DFT results

1. Zn7HgSe6Te2 (Amm2, orthorhombic): Stillinger-Weber (force field) average volume per atom 24.9 Å^3/atom
2. lead hafnium titanium oxide Pb2HfTiO6 (P4/mmm, tetragonal): DFT (r2SCAN) directional harmonic mean hole mass ⟨1/mh*⟩⁻¹ 0.480 m_0
3. Ta-Rh-Co compound TaRhCo2 (P4/mmm, tetragonal): DFT (PBEsol) average volume per atom 12.5 Å^3/atom
4. potassium scandium tantalum chloride K4ScTaCl12 (R-3m, rhombohedral): DFT (PBE) computed band-gap energy 1.50 eV
5. indium vanadium nitride In3V3N8 (Pm, monoclinic), +3.6% biaxial (001) strain at constant perpendicular cell length: DFT (LDA) electron band mass 1.62 m_0
6. TiSiO4 (F-43m, cubic), initialized in the F-43m phase: PBE+U computed direct band gap 4.279 eV
7. Mo-Fe-Cd-Al compound MoFeCdAl9 (P-6m2, hexagonal): PET-OMat-S (machine-learned potential) bulk modulus B 58 GPa
8. hexagonal close-packed Nb: TPSS average volume per atom 18.4 Å^3/atom; vs measured: Nb (Im-3m): volume 17.98 Å³/atom (diffraction)